Formula; System; Method; Near-Fermi-level density of states (DOS, window half-width ≈ 0.4 eV) [states/eV per atom]; Largest atomic spin magnetic moment [Bohr magnetons]; Strain energy per atom [meV per atom]; Axial stress under uniaxial loading (tensile positive) [GPa]; measured
β-Fe2O5P; +1% [110] uniaxial strain; DFT (PBEsol); 0.533; 3.540; 0.655; 1.831; unstrained Fe2O5P (Pnma): ordered moment 4.22 μB (for Fe, the larger of two iron sites, at 12.1 K)